Calculated properties

r²SCAN gives Ba₃Ac in P6₃/mmc, no. 194 a lattice constant a of 8.730 Å and a lattice constant c of 7.018 Å.
rev-vdW-DF2 gives Y substituting for Zr in ZrPtS2Se2 in P3m1 (1 in 4) a lattice constant a of 3.718 Å, a lattice constant c of 10.81 Å, a mean distance from the doped site to its 6 nearest neighbours of 2.731 Å and a change in volume per atom of -0.890 %.
r²SCAN predicts that TiZrN2 in P4/mmm has a lattice constant a of 3.139 Å, a lattice constant c of 4.434 Å, a density of 6.352 g/cm³, a mean distance to the nearest neighbour of 2.217 Å and a shortest distance between two atoms of 2.217 Å.
GGA-PBEsol gives Zn_Mn in SrMnSbF in P4/nmm, no. 129 (1/8 substitution) a lattice constant a of 4.211 Å, a lattice constant c of 9.393 Å, a mean distance from the doped site to its 8 nearest neighbours of 2.856 Å and a change in volume per atom of 0.301 %.
GGA-PBE gives Te substituting for Sb in Li2AgSb in Cmcm (1 in 8) a lattice constant a of 8.107 Å, a lattice constant b of 7.337 Å, a lattice constant c of 5.574 Å, a mean distance from the doped site to its 10 nearest neighbours of 3.049 Å and a change in volume per atom of -0.038 %.
GGA-PBEsol predicts that collapsed tetragonal Ca122 in I4/mmm, no. 139 has a lattice constant a of 3.948 Å, a lattice constant c of 10.21 Å, a density of 6.297 g/cm³, a mean distance to the nearest neighbour of 2.456 Å and a shortest distance between two atoms of 2.291 Å. When it is measured, a = 3.879, c = 11.74 Å (tetragonal ThCr2Si2-type, single crystal, 300 K, single-crystal neutron diffraction).
GGA-PBE predicts that ScIn₃O₆ in R3, no. 146 has a lattice constant a of 5.523 Å, a lattice constant c of 14.71 Å, a density of 6.221 g/cm³, a mean distance to the nearest neighbour of 2.127 Å and a mean distance from In to its 6 nearest neighbours of 2.224 Å.
GGA-PBEsol predicts that Li_Ni (next to 4 Co, 4 Fe and 4 Ni) in Fe₂Co₃Ni₃ in P-4m2, no. 115 (x_Li = 16.7%) has a lattice constant a of 3.517 Å, a lattice constant c of 6.835 Å, a mean distance from the doped site to its 12 nearest neighbours of 2.473 Å and a change in volume per atom of 0.097 %.
r²SCAN gives Hf_Sc (site 2 of 2) in YSc₂Al₂N₅ in R3m, no. 160 (1/8 substitution) a lattice constant a of 3.120 Å, a lattice constant c of 38.32 Å, a mean distance from the doped site to its 6 nearest neighbours of 2.199 Å and a change in volume per atom of -0.180 %.
GGA-PBEsol gives MgLa₂TiO₆ in P2₁/c, no. 14 a lattice constant a of 5.532 Å, a lattice constant b of 5.582 Å, a lattice constant c of 9.580 Å, a density of 6.125 g/cm³, a mean distance to the nearest neighbour of 2.055 Å and a β of the conventional cell of 125.2 °. In experiments on it, a = 5.564 Å (powder XRD, on the paper's own axes).
GGA-PBE predicts that Hg_Al in B3 aluminum arsenide (1/27 substitution) has a lattice constant a of 5.751 Å, a mean distance from the doped site to its 4 nearest neighbours of 2.634 Å and a change in volume per atom of 0.793 %.
r²SCAN gives As substituting for S in Cd4TeS3 in P-43m (1 in 12) a lattice constant a of 6.062 Å, a mean distance from the doped site to its 4 nearest neighbours of 2.605 Å and a change in volume per atom of 0.541 %.
GGA-PBE predicts that Al substituting for Sn in Cu2ZnSnS4 in I-4 (1 in 4) has a lattice constant a of 5.433 Å, a lattice constant c of 10.90 Å, a mean distance from the doped site to its 4 nearest neighbours of 2.299 Å and a change in volume per atom of -1.900 %.
GGA-PBEsol predicts that B3 magnesium selenide has a lattice constant a of 5.936 Å, a density of 3.279 g/cm³, a mean distance to the nearest neighbour of 2.571 Å and a shortest distance between two atoms of 2.571 Å. As measured, MgSe (rock salt, Fm-3m) has a density of 4.21 g/cm³.
DFT-LDA predicts that Cu₂In₂SSe₃ in C2, no. 5 has a lattice constant a of 12.67 Å, a lattice constant b of 5.634 Å, a lattice constant c of 5.645 Å and a β of the conventional cell of 116.4 °.
rev-vdW-DF2 gives GeBi₂Te₄ in R3m, no. 160 a lattice constant a of 4.354 Å, a lattice constant c of 41.67 Å, a density of 7.289 g/cm³, a mean distance to the nearest neighbour of 3.041 Å and a mean spacing of the layers of 13.89 Å. In the lab, GeBi2Te4 (trigonal, R-3m) shows a density of 7.512 g/cm³ (calculated from X-ray cell).